Simulation summary

PET-MAD-S 1.6 (machine-learned potential) predicts that Al3B2P3As2 (space group R3m) has a second-order elastic constant C44 of 55.44 GPa, a Hill-averaged Poisson ratio of 0.226, a Vickers hardness predicted by an empirical model of 9.589 GPa, a polycrystalline longitudinal sound velocity of 7.454 km s⁻¹, a transverse sound velocity v_t of the polycrystalline aggregate of 4.435 km s⁻¹ and a Debye temperature from elastic constants of 560.3 K.
PET-OMat-S (machine-learned potential) gives Fe6ZnSi (space group R-3m) a second-order elastic constant C44 of 54.29 GPa, a Hill-averaged Poisson ratio of 0.271, a polycrystalline longitudinal sound velocity of 4.816 km s⁻¹, a transverse sound velocity v_t of the polycrystalline aggregate of 2.699 km s⁻¹ and a Debye temperature from elastic constants of 399.1 K.
PET-OMat-S (machine-learned potential) gives In2MoWN6 (space group R3) a second-order elastic constant C44 of 38.31 GPa, a Hill-averaged Poisson ratio of 0.343, a polycrystalline longitudinal sound velocity of 5.345 km s⁻¹, a transverse sound velocity v_t of the polycrystalline aggregate of 2.615 km s⁻¹ and a Debye temperature from elastic constants of 377.8 K.
MACE-MPA-0 (machine-learned potential) predicts that Fe6PtPdAg2 (space group P4mm) has a second-order elastic constant C44 of 82.62 GPa, a Hill-averaged Poisson ratio of 0.322, a polycrystalline longitudinal sound velocity of 4.640 km s⁻¹, a transverse sound velocity v_t of the polycrystalline aggregate of 2.377 km s⁻¹ and a Debye temperature from elastic constants of 328.4 K.
MACE-MPA-0 (machine-learned potential) gives Nb2W5 (space group R-3m) a second-order elastic constant C44 of 145.3 GPa, a Hill-averaged Poisson ratio of 0.331, a polycrystalline longitudinal sound velocity of 5.559 km s⁻¹, a transverse sound velocity v_t of the polycrystalline aggregate of 2.792 km s⁻¹ and a Debye temperature from elastic constants of 365.4 K.
PBEsol predicts that B2AsN (space group R3m) (remark: doubtful: the cell is unstable against strain in DFT) has a second-order elastic constant C44 of 111.5 GPa, a Hill-averaged Poisson ratio of 0.310, a Vickers hardness predicted by an empirical model of 12.52 GPa, a polycrystalline longitudinal sound velocity of 7.940 km s⁻¹, a transverse sound velocity v_t of the polycrystalline aggregate of 4.166 km s⁻¹ and a Debye temperature from elastic constants of 652.5 K.
Stillinger-Weber (force field) gives ordered Cd0.6Zn0.4Se (space group I-4m2) a second-order elastic constant C44 of 31.44 GPa, a Hill-averaged Poisson ratio of 0.282, a polycrystalline longitudinal sound velocity of 4.181 km s⁻¹, a transverse sound velocity v_t of the polycrystalline aggregate of 2.304 km s⁻¹ and a Debye temperature from elastic constants of 259.4 K.
MACE-MPA-0 (machine-learned potential) predicts that HfTaNb (space group P3m1) has a second-order elastic constant C44 of 32.85 GPa, a Hill-averaged Poisson ratio of 0.401, a polycrystalline longitudinal sound velocity of 3.747 km s⁻¹, a transverse sound velocity v_t of the polycrystalline aggregate of 1.524 km s⁻¹ and a Debye temperature from elastic constants of 190.9 K. Measurements on HfTaNb (alloy, Im-3m) find a Debye temperature of 189 K (calorimetric, relaxation calorimetry).
SevenNet-l3i5 (machine-learned potential) gives NbZrInC (space group P-3m1) a second-order elastic constant C44 of 50.06 GPa, a Hill-averaged Poisson ratio of 0.309, a polycrystalline longitudinal sound velocity of 5.129 km s⁻¹, a transverse sound velocity v_t of the polycrystalline aggregate of 2.695 km s⁻¹ and a Debye temperature from elastic constants of 346.3 K.
MACE-MPA-0 (machine-learned potential) gives Rb2NaTa3O9 (space group P-3m1) a second-order elastic constant C44 of 127.0 GPa, a Hill-averaged Poisson ratio of 0.238, a polycrystalline longitudinal sound velocity of 6.699 km s⁻¹, a transverse sound velocity v_t of the polycrystalline aggregate of 3.926 km s⁻¹ and a Debye temperature from elastic constants of 548.0 K.
SevenNet-l3i5 (machine-learned potential) gives RbKBa2Sb2 (space group P-6m2) a second-order elastic constant C44 of 7.80 GPa, a Hill-averaged Poisson ratio of 0.314, a polycrystalline longitudinal sound velocity of 2.653 km s⁻¹, a transverse sound velocity v_t of the polycrystalline aggregate of 1.380 km s⁻¹ and a Debye temperature from elastic constants of 133.7 K.
MACE-MPA-0 (machine-learned potential) gives Pd5Pt (space group P-62m) a second-order elastic constant C44 of 40.24 GPa, a Hill-averaged Poisson ratio of 0.364, a polycrystalline longitudinal sound velocity of 4.135 km s⁻¹, a transverse sound velocity v_t of the polycrystalline aggregate of 1.913 km s⁻¹ and a Debye temperature from elastic constants of 257.0 K.
PET-OMat-S+D3(BJ) (machine-learned potential) gives C4Cl3CoO4Ge (space group R3) a second-order elastic constant C44 of 3.27 GPa and a Hill-averaged Poisson ratio of 0.287.
MACE-MPA-0 (machine-learned potential) predicts that V4C2InSn (space group P-6m2) (on the lattice of V4C2SnGe) has a second-order elastic constant C44 of 94.34 GPa, a Hill-averaged Poisson ratio of 0.310, a polycrystalline longitudinal sound velocity of 6.735 km s⁻¹, a transverse sound velocity v_t of the polycrystalline aggregate of 3.533 km s⁻¹ and a Debye temperature from elastic constants of 503.6 K.
MACE-MPA-0 (machine-learned potential) gives W2Ir3Ru3 (space group P-3m1) (on the lattice of Nb2Ir3Ru3) a second-order elastic constant C44 of 151.2 GPa, a Hill-averaged Poisson ratio of 0.269, a polycrystalline longitudinal sound velocity of 5.740 km s⁻¹, a transverse sound velocity v_t of the polycrystalline aggregate of 3.229 km s⁻¹ and a Debye temperature from elastic constants of 433.3 K.
EAM (force field) predicts that Co4Ni5 (space group I4/mmm) has a second-order elastic constant C44 of 114.1 GPa, a Hill-averaged Poisson ratio of 0.316, a polycrystalline longitudinal sound velocity of 5.619 km s⁻¹, a transverse sound velocity v_t of the polycrystalline aggregate of 2.913 km s⁻¹ and a Debye temperature from elastic constants of 436.3 K.
SevenNet-l3i5 (machine-learned potential) gives Ni9AuSb2 (space group P4/mmm) a second-order elastic constant C44 of 71.28 GPa, a Hill-averaged Poisson ratio of 0.350, a polycrystalline longitudinal sound velocity of 4.863 km s⁻¹, a transverse sound velocity v_t of the polycrystalline aggregate of 2.337 km s⁻¹ and a Debye temperature from elastic constants of 334.4 K.
PET-OMat-S (machine-learned potential) gives Ta3Nb2WC6 (space group P3m1) a second-order elastic constant C44 of 211.2 GPa, a Hill-averaged Poisson ratio of 0.270, a polycrystalline longitudinal sound velocity of 6.689 km s⁻¹, a transverse sound velocity v_t of the polycrystalline aggregate of 3.752 km s⁻¹ and a Debye temperature from elastic constants of 556.2 K.
GFN1-xTB (tight binding) predicts that V3MoC4 (space group P4/mmm) (fixed V3CrC4 cell) has a second-order elastic constant C44 of 80.25 GPa, a Hill-averaged Poisson ratio of 0.318, a polycrystalline longitudinal sound velocity of 8.214 km s⁻¹, a transverse sound velocity v_t of the polycrystalline aggregate of 4.245 km s⁻¹ and a Debye temperature from elastic constants of 700.0 K.
r2SCAN predicts that Cu2RhCo4Ni (space group P4/mmm) has a second-order elastic constant C44 of 107.6 GPa, a largest atomic spin magnetic moment of 2.045 μB and an orbital magnetic moment of the most magnetic element of 0.090 μB.
PET-OMat-S (machine-learned potential) gives Co3Pd5 (space group P4/mmm) a second-order elastic constant C44 of 95.89 GPa, a Hill-averaged Poisson ratio of 0.297, a polycrystalline longitudinal sound velocity of 4.856 km s⁻¹, a transverse sound velocity v_t of the polycrystalline aggregate of 2.608 km s⁻¹ and a Debye temperature from elastic constants of 361.3 K.
PET-MAD-S 1.6 (machine-learned potential) predicts that TaV2N3 (space group R32) has a second-order elastic constant C44 of 224.1 GPa, a Hill-averaged Poisson ratio of 0.178, a polycrystalline longitudinal sound velocity of 8.066 km s⁻¹, a transverse sound velocity v_t of the polycrystalline aggregate of 5.049 km s⁻¹ and a Debye temperature from elastic constants of 785.0 K.
MACE-MPA-0 (machine-learned potential) gives LaMgPO (space group R-3m) a second-order elastic constant C44 of 58.18 GPa, a Hill-averaged Poisson ratio of 0.275, a polycrystalline longitudinal sound velocity of 5.944 km s⁻¹, a transverse sound velocity v_t of the polycrystalline aggregate of 3.311 km s⁻¹ and a Debye temperature from elastic constants of 407.1 K.
PBEsol predicts that LuCr4Cu3O12 (space group Im-3) has a second-order elastic constant C44 of 105.5 GPa, a largest atomic spin magnetic moment of 1.729 μB, a Hill-averaged Poisson ratio of 0.301, a polycrystalline longitudinal sound velocity of 7.548 km s⁻¹, a transverse sound velocity v_t of the polycrystalline aggregate of 4.024 km s⁻¹ and a Debye temperature from elastic constants of 637.0 K.